| crystal | symmetry | system | functional | bulk elastic modulus [GPa] | expt. |
|---|---|---|---|---|---|
| Cr₃Te₄ | R3̄, no. 148 | - | DFT-r2SCAN | 43 | Cr3Te4 (C2/m): bulk modulus = 43 GPa (powder, synchrotron XRD in diamond anvil cell to 30 GPa) |
| HfPt₃ | Pm3̄m, no. 221 | lattice parameters set to CrPt₃ values | DFT-HSE06 | 365 | - |
| MnNi₅Zn₆ | Immm, no. 71 | - | SevenNet-0 (machine-learned potential) | 134 | - |
| PtAl | P63/mmc | - | DFT-PBEsol | 160 | - |
| Sc2SbS | R-3m | on the lattice of Sc2BiS | SevenNet-l3i5 (machine-learned potential) | 80 | - |
| In₅GaAs₂Sb₄ | Pm, no. 6 | - | PET-OMAD-S (machine-learned potential) | 55 | - |
| barium zirconium selenide | I4/mcm, no. 140 | - | DFT-r2SCAN | 63 | - |
| ScAu3O6 | P-1 | - | DFT-PBEsol | 114 | - |